First-principles data

formula  symmetry  system  method  remark  result  experiment
CdZn7O8  P3m1  -  r2SCAN  -  formation energy -1.6 eV per atom  -
InZr$_4$Se$_8$  No. 166  -  r2SCAN  -  shear modulus 18 GPa; Young's modulus 42 GPa  -
AuO  No. 14  -  HSE06  -  computed band gap 1.0 eV  -
Al2SiTe  I-42d  -  HSE06  -  computed band gap 1.6 eV  -
MoCoP2  P63/mmc  (10-12) surface, no spin  PBEsol  -  surface energy 2.2 J/m²  -
LiV$_2$O$_4$ spinel  -  -  r2SCAN  -  shear modulus 68 GPa; Young's modulus 178 GPa  -
Hf2Nb2Rh  I4/mmm  -  r2SCAN  -  bulk modulus 163 GPa  -
La2AuSi3  Fmmm  (012) surface  r2SCAN  -  surface energy 1.0 J/m²  -
Mg$_8$Hg$_3$CdSe$_{12}$  No. 1  -  HSEsol  -  computed band gap with spin-orbit coupling 2.15 eV; density 4.83 g/cm³; energy above competing phases 25 meV/atom  -
Ba$_3$Mo$_2$O$_9$  No. 167  -  r2SCAN+U  -  magnetic moment 0.0 μB per atom  -
scandium monochloride  No. 166  -  rev-vdW-DF2  the magnetic order is undecided  largest atomic moment 0.35 μB; magnetisation 0.19 T; size of the spin polarisation at Fermi level 75 %; lead of parallel spins over the best other order 1 meV per magnetic atom  -
Fe$_2$Co$_3$Ge(001) slab  No. 71  slab: large  the study of adsorption in BEEF-vdW (on RPBE's structures)  -  spread of the adsorption energy of O over BEEF-vdW's ensemble 0.20 eV  -
Cu$_5$Ga$_9$Se$_{16}$(112) slab  No. 115  -  r2SCAN  -  surface energy 0.5 J/m²  -
Ti$_8$C$_4$N  No. 166  -  r2SCAN  −3.23 eV on another face  adsorption energy of F by r2SCAN -2.809 eV  -
InCrTeO$_6$  No. 163  -  r2SCAN+U+rVV10  -  magnetic moment 0.0 μB per atom  -
cubic BiPd6Tm(111) surface  Fm-3m  sites: 2  the study of adsorption in the RPA (on RPBE's orbitals and structures)  -  energy of CO on one atom less that at its best other site, in the RPA 0.17 eV  -
MgZn$_2$N$_2$  No. 164  -  r2SCAN, harmonic  -  lowest optical phonon at Γ (negative if imaginary) by r2SCAN 146 cm⁻¹; highest phonon at Γ without the LO shift by r2SCAN 448 cm⁻¹; lowest phonon among the waves that double the cell (negative if imaginary) by r2SCAN 39 cm⁻¹; most imaginary phonon (negative, or 0 if there is none) by r2SCAN 0 cm⁻¹; top of the phonon spectrum by r2SCAN 617 cm⁻¹; mean phonon frequency by r2SCAN 300 cm⁻¹  -
zinc-blende beryllium oxide  -  -  G0W0 with the Bethe-Salpeter equation (from r2SCAN)  estimated for the indirect exciton, with the direct one at 10.50 eV  computed optical gap by G0W0 and the Bethe-Salpeter equation 9.55 eV  BeO (wurtzite, P63mc): band gap = 10.6 eV
Cs$_2$Zn$_3$S$_4$  No. 72  -  HSE06  -  computed least direct gap 4.09 eV  -
Ni2O3  R-3c  -  r2SCAN  -  formation energy -1.1 eV per atom  Ni2O3 (phase not stated): formation enthalpy = -489.5 kJ/mol
Hf$_4$NiGe$_4$  No. 12  -  r2SCAN  -  bulk modulus 151 GPa  -
Ni2SbTe  P-6m2  -  r2SCAN  -  shear modulus 48 GPa; Young's modulus 126 GPa  -
Ca$_2$BeN$_2$  No. 139  -  r2SCAN  -  formation energy -1.1 eV per atom  -
perovskite YTiO$_3$  -  -  r2SCAN  -  formation energy -3.5 eV per atom  -
In3GaO6  R-3  interstitial H  derived from HSE06, and from a hydrogen-like model (on r2SCAN's band mass), and from the study of a defect (r2SCAN, against HSE06's band edges)  -  formation energy of H⁺ at hydrogen's donor level 1.26 eV  -
layered perovskite K$_2$SrTa$_2$O$_7$(001) slab  -  -  r2SCAN  -  ionization energy 4.2 eV  -
LiCr$_3$O$_8$  No. 58  -  HSE06  -  computed band gap 3.3 eV  -
Sr$_{15}$ZnCo$_8$Nb$_8$O$_{48}$  No. 1  -  r2SCAN+U  -  magnetic moment 0.0 μB per atom  -
Ti$_2$InN  No. 194  -  r2SCAN  -  bulk modulus 151 GPa  -
A-site-ordered perovskite DyCu3Mn4O12  -  -  r2SCAN  -  density 6.72 g/cm³; energy above competing phases 3 meV/atom; states at Fermi level 0.20 per eV per atom  -
Lu2FeAl3  R-3m  (02-21) surface  r2SCAN  -  surface energy 1.5 J/m²  -
AgBiBr$_4$  No. 10  -  r2SCAN+rVV10  -  bulk modulus 18 GPa  -